tetragonal SiS2 [I-42d] | r2SCAN | a 5.544 angstrom | lattice parameter c 8.695 angstrom | mass per unit volume 2.292 g/cm³ | mean NN distance 2.136 angstrom | d_min(S–first shell) 2.136 angstrom | longest S bond length in the first coordination shell 2.136 angstrom [experimental value: a = 5.42, c = 8.718 Å (X-ray diffraction); SiS2 (orthorhombic, Ibam): density 2.04 g/cm³]
Al7P2As5 [R3m] | r2SCAN | CBM effective mass 0.32 m_e
Mg₂Y₂LuIn [P3̄m1], (0001) biaxial strain, ε = -1.5% | r2SCAN | out-of-plane strain ε⊥ for the (0001) orientation 0.396 %
Rh2ZnAl [P4/mmm] | PBEsol+DMFT | largest local d moment surviving at long times in the paramagnet 0.017 μB | largest instantaneous d-shell moment m_inst 1.094 μB | quasiparticle mass renormalisation 1.104
Zr₂N [R3̄m] | PBEsol (remark: without LO-TO splitting) | maximum zone-center phonon frequency (no LO-TO splitting) 544 cm-1
LiAlSn2O6 [R3] | PBEsol | isotropic shear modulus μ (Hill approximation) 89.83 GPa | modulus of elasticity (Hill average) 222.4 GPa | elastic constant C11 283.7 GPa | elastic constant C12 101.6 GPa | elastic constant C13 70.09 GPa
Ba₂BeN₂ [I4/mmm], uniaxial [100] strain of +0.75% | PBEsol+D3(BJ) | V/N 19.2 Å³ per atom
WCoPt [Imm2] | PET-OMat-S (machine-learned potential) | formation enthalpy -0.16 eV per atom